Simulation summary

DFT (LDA) gives Pb2NbTiO6 (space group P4/mmm) a D(E) averaged from about 0.2 eV below to about 0.2 eV above EF of 0.255 states/eV per atom and a maximum atom-resolved spin moment of 0.001 μ_B.
DFT-r2SCAN predicts that WMoN2 (space group P-6m2) has a mass per unit volume of 12.64 g/cm^3, a mean NN distance of 2.156 Å, an a-axis length of 2.848 Å and a lattice parameter c of 23.03 Å.
DFT-PBEsol predicts that Hf2ZrMoN4 (space group P3m1) (+2.4% [11-20] uniaxial strain) has a volume of 11.5 A^3/atom.
DFT-PBEsol predicts that Cu5ZnP2BiAs (space group Amm2) has a D(E) averaged from about 0.2 eV below to about 0.2 eV above EF of 0.413 states/eV per atom.
RPBE predicts that PtPdSi4 (space group R-3m) has a D(E) averaged from about 0.2 eV below to about 0.2 eV above EF of 0.455 states/eV per atom.
AM05 gives La2Pd3IrPb4 (space group P4mm) a D(E) averaged from about 0.2 eV below to about 0.2 eV above EF of 0.685 states/eV per atom.
DFT (LDA) gives KSc3VP4 (space group P-43m) (biaxially strained by +1.2% in the (001) plane) a D(E) averaged from about 0.2 eV below to about 0.2 eV above EF of 1.131 states/eV per atom, a ΔE vs. the undeformed cell of 1.163 meV per atom and an average in-plane normal stress (+ tensile, − compressive) of 0.647 GPa.
DFT (LDA) gives IrPt2NiSi2 (space group R-3m) (pressurized to 8 GPa) an a-axis length of 3.289 Å, a lattice parameter c of 26.71 Å, a mass per unit volume of 13.89 g/cm^3, a mean NN distance of 2.352 Å, a d_min(Ir–first shell) of 2.678 Å and a longest Ir bond length in the first coordination shell of 2.678 Å.
PET-OMat-S (machine-learned potential) predicts that Hf4CN2 (space group Cccm) has a polycrystalline shear modulus in the Voigt-Reuss-Hill approximation of 129.4 GPa, a Hill Young's modulus EH of 323.7 GPa, a maximum zone-centre phonon frequency ω_max of the modelled cell of 634.7 cm^-1 and a ΔE relative to the I-4m2 configuration of 0.408 meV per atom.
DFT-r2SCAN predicts that Nb2WMoTe8 (space group Pmm2) (remark: doubtful: it includes the strain energy of another functional's geometry) has a formation energy of -0.35 eV per atom.
MACE-MPA-0 (machine-learned potential) gives epsilon-iron monosilicide a frequency of the lowest Γ-point optical mode (negative values denote imaginary frequencies) of 181.1 cm^-1.
PBE+D3(BJ) gives ZrTiSn2S8 (space group P2/m) a mass per unit volume of 4.099 g/cm^3, a mean NN distance of 2.510 Å, an a-axis length of 5.658 Å, a b lattice parameter of 3.585 Å, a lattice parameter c of 12.65 Å and an interaxial angle β in the conventional cell of 91.45 °.
DFT-PBEsol gives alpha-lithium oxide a volume of 8.0 A^3/atom. In the lab, it shows a volume of 8.19 Å³/atom (diffraction).
DFT-PBEsol gives LiCoOSe (space group R3m) (pressurized to 3 GPa) a me* of 1.84 mₑ.
DFT-PBEsol predicts that a free-standing 2D crystal of WMoSe4 (+2.25% uniaxial strain along the shortest lattice vector) has an electron affinity χ of 3.79 eV.
DFT-PBE gives Ga4Bi3P (space group P-43m) (cell parameters taken from Ga4Sb3P) (remark: doubtful) a D(E) averaged from about 0.2 eV below to about 0.2 eV above EF of 0.062 states/eV per atom.
PBE0@PBE predicts that 2H-tungsten diselenide has a calculated VBM–CBM gap of 1.91 eV. As measured, WSe2 (P63/mmc) has a band gap of 1.3 eV (2H, time-resolved ARPES).
MACE-MPA-0 (machine-learned potential) predicts that MnFeNi6 (space group P4/mmm) has a polycrystalline shear modulus in the Voigt-Reuss-Hill approximation of 99.37 GPa, a Hill Young's modulus EH of 255.3 GPa, an elastic stiffness constant C11 of 289.1 GPa, an elastic stiffness constant C12 of 150.9 GPa, an elastic stiffness constant C13 of 153.2 GPa and an elastic stiffness constant C33 of 282.4 GPa.
DFT-PBEsol gives Rb2CrF6 (space group Fm-3m) (biaxially strained by +2% in the (001) plane) (remark: doubtful: the average over energy may be far from the value at the Fermi level itself, and can even change the other way) a D(E) averaged from about 0.2 eV below to about 0.2 eV above EF of 0.829 states/eV per atom.
WC predicts that Ni3Sb (space group P63/mmc) (biaxially strained by +1% in the (0001) plane) has a D(E) averaged from about 0.2 eV below to about 0.2 eV above EF of 0.816 states/eV per atom.
HSE06@PBE gives indium oxide (space group P-3m1) a calculated VBM–CBM gap of 2.04 eV. In experiments on In2O3 (Ia-3), the band gap is 2.93 eV (single crystal, photoelectron spectroscopy).
DFT-PBE gives In3AlSb3As (space group Pm) (+1.2% [010] uniaxial strain) a ΔE vs. the undeformed cell of 0.823 meV per atom and a σ (uniaxial, tension positive) of 0.663 GPa.
SevenNet-l3i5 (machine-learned potential) gives CaCu5-type YCo5 (biaxially strained by -0.5% in the (0001) plane) a volume of 13.8 A^3/atom. Experiment gives unstrained YCo5 (P6/mmm) a volume of 14.06 Å³/atom (diffraction).
DFT-r2SCAN predicts that Cd4S3Se (space group Pm) has a static dielectric constant κ of 9.4.